First-principles data

[HSE06] CNTa2Ti2 [P-3m1]: density of electronic states g(E) within roughly 0.2 eV on either side of the Fermi level = 0.350 states/eV per atom, modulus of rigidity (Hill average) = 162.8 GPa, modulus of elasticity (Hill average) = 399.6 GPa, elastic stiffness constant C11 = 518.0 GPa, elastic stiffness constant C12 = 117.3 GPa, elastic stiffness constant C13 = 103.0 GPa
[WC] L10 NiFe [P4/mmm], +3% uniaxial strain along [100], other dimensions held: magnetization M = 1.6 Bohr magnetons per atom [measured: unstrained NiFe (alloy, Fm-3m): saturation moment per atom 1.64 μB (magnetic induction)]
[PET-MAD-S 1.6 (machine-learned potential)] In4NP3 [Amm2]: E_form = -0.2 eV per atom
[r²SCAN] CdLu3N [Pm-3m]: VRH Poisson's ratio = 0.188, polycrystalline longitudinal elastic wave velocity vl = 4.390 km/s, transverse acoustic velocity vT in polycrystalline form = 2.720 km/s, θD^el = 327.1 K